We ran DFT (r2SCAN) on CoNi2PtSi4 in Pm (+2% biaxial strain in the (001) plane) and found that its lattice constant a is 5.290 Å, its lattice constant b is 3.451 Å, its lattice constant c is 5.636 Å, its density is 7.807 g/cm³, its mean distance to the nearest neighbour is 2.293 Å and its shortest distance from Si to its first shell of neighbours is 2.230 Å.
When SnGe3Si2N8 in Pm (+2% biaxial strain in the (001) plane) is calculated with DFT (PBEsol), the lattice constant a is 8.130 Å, the lattice constant b is 3.133 Å, the lattice constant c is 8.024 Å, the density is 4.753 g/cm³, the mean distance to the nearest neighbour is 1.808 Å and the shortest distance from N to its first shell of neighbours is 1.706 Å.
As measured, FeNi3 (Pm-3m) has a = 3.545 Å (diffraction). We ran DFT (PBE) on L12 FeNi3 in Pm-3m and found that its lattice constant a is 3.541 Å, its density is 8.672 g/cm³ and its mean distance to the nearest neighbour is 2.504 Å.
When a 2D sheet of HfS6Zr2 (+1.5% uniaxial strain in its plane, at right angles to a shortest lattice vector) is calculated with DFT (PBEsol), the lattice constant a is 3.611 Å, the lattice constant b is 19.08 Å, the mean distance to the nearest neighbour is 2.540 Å, the height between the outermost atoms is 2.888 Å, the shortest distance from Hf to its first shell of neighbours is 2.531 Å and the longest distance from Hf to its first shell of neighbours is 2.536 Å.
We ran DFT (PBE) on Si3C2Sn in P3m1 (+2.4% biaxial strain in the (0001) plane) and found that its lattice constant a is 3.596 Å, its lattice constant c is 8.945 Å, its density is 3.763 g/cm³, its mean distance to the nearest neighbour is 2.014 Å, its shortest distance from Sn to its first shell of neighbours is 2.239 Å and its longest distance from Sn to its first shell of neighbours is 2.239 Å.
When ordered MgS0.5Se0.5 in P-4m2 (-1.6% uniaxial strain along [001]) is calculated with DFT (PBEsol), the lattice constant a is 4.126 Å, the lattice constant c is 5.690 Å, the density is 2.737 g/cm³, the mean distance to the nearest neighbour is 2.484 Å, the shortest distance from Se to its first shell of neighbours is 2.551 Å and the longest distance from Se to its first shell of neighbours is 2.551 Å.
When Li2MnO8Ta3 in R3m (+2% uniaxial strain along [0001]) is calculated with DFT (PBEsol), the lattice constant a is 5.917 Å, the lattice constant c is 15.83 Å, the density is 7.679 g/cm³, the mean distance to the nearest neighbour is 2.005 Å, the shortest distance from Ta to its first shell of neighbours is 2.025 Å and the longest distance from Ta to its first shell of neighbours is 2.137 Å.
We ran DFT (PBEsol) on ClPRb4 in P-6m2 (at 1 GPa) and found that its lattice constant a is 5.600 Å, its lattice constant c is 7.194 Å, its density is 3.471 g/cm³, its mean distance to the nearest neighbour is 3.281 Å, its shortest distance from P to its first shell of neighbours is 3.233 Å and its longest distance from P to its first shell of neighbours is 3.648 Å.